formula & space group & system & method & remark & calculated minimum vertical band gap [eV] & experiment \\
\hline
4H diamond (C) & P63/mmc & +1.6% uniaxial strain along [0001], other dimensions held & WC & - & 5.048 & unstrained C (diamond, Fd-3m): smallest direct gap 7.3 eV (298 K) \\
C3 Si2 Sn1 & P3m1 & - & WC & - & 2.421 & - \\
cubic perovskite AgTaO$_{3}$ & - & (001) biaxial strain, ε$_{∥}$ = +4.5%, ε$_{⊥}$ = 0 & DFT (PBEsol) & - & 1.908 & - \\
Br1 In1 & Cmcm & in the InI lattice & GW (G0W0@PBE) & - & 2.457 & unstrained Br1 In1 (Cmcm): smallest direct gap 2.33 eV (2 K, polarised reflection) \\
Nb2 O7 Pb2 & Fd$\bar{3}$m & (001) biaxial strain, ε$_{∥}$ = -2.4%, ε$_{⊥}$ = 0 & r2SCAN meta-GGA & - & 1.152 & - \\
Ru2GeSi & P21 & -1.5% uniaxial strain along [010] & DFT (PBE) & doubtful: the gap is so narrow that the bands may be crossed or inverted & 0.249 & unstrained RuSi0.5Ge0.5 (alloy, P213): band gap 0.2 eV (electrical transport) \\
ordered Mg$_{0.5}$Cd$_{0.5}$TiO$_{3}$ & R3 & - & DFT (PBEsol) & - & 3.268 & - \\
O6 Sn1 Sr2 Zr1 & I4/m & - & PW91 & - & 4.222 & - \\
zinc-blende Si$_{0.5}$Ge$_{0.5}$ & F$\bar{4}$3m & - & AM05 & - & 1.579 & - \\
InAl2N3 & Cc & +0.75% biaxial strain in the (010) plane & PBE0@PBE & - & 3.834 & - \\
open-framework Si (Si24) & - & - & DFT (PBEsol) & - & 0.480 & smallest direct gap 1.51 eV (single crystal, optical absorption) \\
Li1 Sb1 Se2 & Cm & - & DFT-LDA & doubtful: the gap is so narrow that the bands may be crossed or inverted & 0.056 & - \\
ordered In$_{0.25}$Ga$_{0.75}$N & Amm2 & (010) biaxial strain, ε$_{∥}$ = -1.5%, ε$_{⊥}$ = 0 & HSE06@PBE & - & 1.877 & In0.25Ga0.75N (alloy, wurtzite, P63mc): band gap 2.71 eV (film, spectroscopic ellipsometry) \\
Li2ClBr & P3m1 & -1% biaxial strain in the (0001) plane & GW (G0W0@PBEsol) & - & 7.673 & - \\
Hf1 Pt1 S4 & P2/m & - & DFT-LDA & - & 0.847 & - \\
ordered Sn$_{0.5}$Ge$_{0.5}$S$_{0.5}$Se$_{0.5}$ & - & sheet, biaxially strained in plane by +4% & DFT-LDA & - & 1.361 & - \\
AlBN2 & P-62m & - & HSE06@PBE & - & 3.967 & - \\
Ag3 As1 S3 & R3c & - & r2SCAN+D3(BJ) & - & 1.671 & smallest direct gap 2.17 eV (optical absorption) \\
Al2 In1 Sb3 & P1 & [001] axis strained uniaxially by +1.5% & r2SCAN0 & - & 2.367 & - \\
α-CaAlF5 & C2/c & +3% shear strain between [001] and [010] & PBE0@PBE & - & 10.17 & - \\
Al3 As2 P1 & P3m1 & +1.5% shear, axes [11$\bar{2}$0] and [0001] & PBE+D3 & - & 2.143 & - \\
1T-SnSe2 & P-3m1 & - & LDA+SOC & - & 0.585 & smallest direct gap 1.97 eV (CdI2 type, single crystal, 77 K, allowed direct transitions, optical absorption edge) \\
rock-salt AgCl & - & (110) in-plane biaxial strain of -1.5% & r2SCAN meta-GGA & - & 3.657 & unstrained AgCl (Fm-3m): smallest direct gap 5.15 eV (single crystal, direct transition at zone centre) \\
GeSi3 & P3m1 & -0.8% uniaxial strain along [0001] & PBE0@PBE & - & 1.760 & - \\
YLuSi2O7 & C2 & +0.8% uniaxial strain along [001] & HSE06@PBE & - & 6.657 & - \\
AlB2P3 & Cmcm & at 2 GPa & revTPSS & doubtful: the gap is so narrow that the bands may be crossed or inverted & 0.657 & - \\
Ge1 O8 Zr3 & Immm & [010] axis strained uniaxially by +2% & WC & - & 1.953 & - \\
marcasite-type OsP$_{2}$ & Pnnm & - & PBE0 & - & 2.566 & - \\
K3Bi2PS6 & P-3m1 & - & HSEsol & - & 1.206 & - \\
Br2 Hg1 & P4$_{2}$/nmc & - & GW (G0W0@PBE) & - & 2.357 & Br2 Hg1 (Cmc21): band gap 3.6 eV \\
YSc6InN8 & C2/m & - & PW91 & - & 0.452 & - \\
F1 O2 Rb1 S1 & P2$_{1}$/m & (001) in-plane biaxial strain of +2% & HSE06@PBE & - & 5.760 & - \\